HfAlS2 [R-3m]; DFT-PBEsol; bulk modulus K: 48 GPa
Hf₃SnS₅Se₃ [P3m1]; PET-OMAD-S+D3(BJ) (machine-learned potential); bulk modulus K: 45 GPa
Co₂C (dicobalt carbide) [Pbcn]; DFT-PBEsol; bulk modulus K: 300 GPa
Na2AlF5 [Immm]; DFT-PBEsol; bulk modulus K: 55 GPa
Pd2Cu3In2 [C2/m]; DFT-r2SCAN; bulk modulus K: 133 GPa
Hf₄IrRhCo₂ [Amm2]; MACE-MPA-0 (machine-learned potential); bulk modulus K: 164 GPa
ThBi [P63/mmc]; optB86b-vdW; bulk modulus K: 70 GPa
CsAuZnSe₂ [Cmme]; DFT-PBEsol; bulk modulus K: 23 GPa
Mn2CoZn [F-43m]; MACE-MPA-0 (machine-learned potential) (remark: not the ground state); bulk modulus K: 134 GPa
NaCaLuH₆ [P6̄]; DFT-PBEsol; bulk modulus K: 53 GPa
HfWSeTe₃ [Pm]; rVV10; bulk modulus K: 34 GPa
Y4N2STe2 [C2/m]; PET-MAD-S 1.6 (machine-learned potential); bulk modulus K: 62 GPa
RbCaSbCl6 [P312]; DFT-PBEsol; bulk modulus K: 13 GPa
NbCo₆Cu₅ [Cmmm]; DFT-r2SCAN (remark: doubtful: it relaxed to a cell whose proportions differ from the given one's by over 8%); bulk modulus K: 175 GPa
TlYbBr₃ [Pm3̄m]; DFT-PBEsol; bulk modulus K: 27 GPa
CrSi₂ (chromium disilicide) [Fddd]; SevenNet-0 (machine-learned potential); bulk modulus K: 187 GPa; vs measured: CrSi2 (P6222): bulk modulus = 172 GPa (single crystal)
LiBa₂CuAs₂ [P6̄m2]; PET-OMat-S (machine-learned potential); bulk modulus K: 44 GPa
Cd₃SnSeTe₃ [R3m]; MACE-MPA-0 (machine-learned potential); bulk modulus K: 44 GPa
PtPd₂Al [Fmmm]; MACE-MPA-0 (machine-learned potential); bulk modulus K: 165 GPa
Ti₅Ru₃ [P4/mmm]; PET-OMAD-S (machine-learned potential); bulk modulus K: 167 GPa
Sc₃Zn [Pm3̄m]; MACE-MPA-0 (machine-learned potential); bulk modulus K: 57 GPa
CoPt₃ [Cmmm]; DFT-PBEsol; bulk modulus K: 270 GPa
BaLa₂Se₃ [P3̄m1]; DFT-PBEsol; bulk modulus K: 63 GPa
AlGaWO₆ [P3̄1c]; PET-OMat-S+D3(BJ) (machine-learned potential); bulk modulus K: 198 GPa
CuPbH₆ [R3̄m]; PET-OMat-S (machine-learned potential); bulk modulus K: 36 GPa
ScOI (scandium oxyiodide) [C2/m]; rVV10; bulk modulus K: 39 GPa
PuOs₂ [Fd3̄m]; SOGGA; bulk modulus K: 254 GPa
CaMgCoGa₂ [P4/mmm]; PET-OMat-S (machine-learned potential); bulk modulus K: 59 GPa
LaY₅IrSe₂ [Amm2]; MACE-MPA-0 (machine-learned potential); bulk modulus K: 61 GPa
Al5PtCo2 [I4/mmm]; DFT-r2SCAN; bulk modulus K: 163 GPa
Rb₂CaBr₂I₂ [I4/mmm], at the lattice parameters of Rb₂CaCl₂I₂; DFT-PBEsol; bulk modulus K: 24 GPa
KCN (potassium cyanide) [Pmmn]; vdW-DF3-opt1; bulk modulus K: 20 GPa; vs measured: KCN (NaCl type, Fm-3m): bulk modulus = 14.3 GPa